First-principles data

Experiment gives SrTiO3 (Pm-3m) a volume of 11.85 Å³/atom (diffraction). When cubic SrTiO3 is calculated with PBEsol, the average volume per atom is 11.8 Å³ per atom.
Measurements on Ba4Ga4SnSe12 (P-421c) find a band gap of 2.16 eV (tetragonal). When Ba4Ga4SnSe12 (space group P-42_1c) (geometry from r2SCAN plus rVV10 nonlocal correlation) is calculated with CAM-B3LYP, the calculated smallest direct gap is 5.00 eV.
In the lab, Tl2S (R3) shows a band gap of 1.12 eV (anti-CdI2-type superstructure, optical absorption). When carlinite (Tl2S) (geometry from r2SCAN plus rVV10 nonlocal correlation) is calculated with CAM-B3LYP, the calculated band-gap energy is 3.57 eV.
In experiments on Tm (P63/mmc), the longitudinal speed of sound is 3.009 km/s (293 K), the transverse speed of sound is 1.809 km/s (293 K) and the Debye temperature is 200 K. When hcp Tm (space group P63/mmc) is calculated with PBEsol, the longitudinal acoustic velocity (vL) is 3.07 km/s, the transverse sound velocity is 1.84 km/s and the T_Debye is 197 K.
When FeTe2O5Br (space group P2_1/c) is calculated with r2SCAN0, the magnetic moment is 0.00 Bohr magnetons per atom.
Experimentally, CdTe (F-43m) has a band gap of 1.56 eV (zincblende, 300 K). When CdTe (geometry from r2SCAN plus rVV10 nonlocal correlation) is calculated with DD-RSH-CAM with spin-orbit coupling, the calculated band-gap energy is 1.67 eV.
When BiCuOSe (space group P4/nmm) is calculated with HSEsol, the elastic stiffness constant C33 is 116 GPa, the elastic stiffness constant C44 is 39.3 GPa and the elastic stiffness constant C66 is 53.1 GPa.
We ran r2SCAN on monoclinic MgWO4 (remark: the highest of several in any direction) and found that its LO phonon frequency at Γ is 932 cm^-1.
Measurements on V2O5 (Pmmn) find a = 11.51, c = 4.37 Å (single crystal, on the paper's own axes). We ran BEEF-vdW on alpha-V2O5 and found that its unit cell dimension a is 3.562 angstrom, its lattice parameter b is 11.612 angstrom and its length of lattice vector c is 4.874 angstrom.
In the lab, Sb2S3 (Pnma) shows a volume of 24.25 Å³/atom (diffraction). We ran HSE06+D3 on stibnite Sb2S3 (space group Pnma) and found that its average volume per atom is 23.0 Å³ per atom.
We ran PBE on BaLa2In2S7 (space group Pbam) and found that its calculated band-gap energy is 1.31 eV.
Measurements on GaS (P63/mmc) find a band gap of 2.5 eV. When beta-GaS (space group P6_3/mmc) (geometry from r2SCAN plus rVV10 nonlocal correlation) is calculated with evGW0, the calculated band-gap energy is 2.88 eV.
When BaSe (Fm-3m) is measured, the smallest direct gap is 3.66 eV (NaCl type, single crystal, 2 K, direct gap at X point). We ran G0W0 from r2SCAN on B1 BaSe (geometry from r2SCAN plus rVV10 nonlocal correlation) and found that its calculated smallest direct gap is 3.80 eV.
When CuO (C2/c) is measured, the formation enthalpy is -156.06 kJ/mol, or -0.80873 eV/atom (298 K). When monoclinic CuO is calculated with r2SCAN, the formation energy from the elements is -0.76 eV atom⁻¹.
When CdCl2-type NiCl2 (space group R-3m) (at the r2SCAN+U+rVV10 geometry) is calculated with r2SCAN+U+rVV10 with independent particles and G0W0's gap, the electronic dielectric constant is 3.68.
In experiments on MoSi2 (I4/mmm), the bulk modulus is 188.7 GPa (tetragonal, 298 K, about 95% dense, 5.966 g/cc). We ran PET-MAD, Reuss's bound at 300 K, on a structure that the potential relaxed and DFT didn't on alpha-MoSi2 (space group I4/mmm) and found that its bulk modulus is 181 GPa.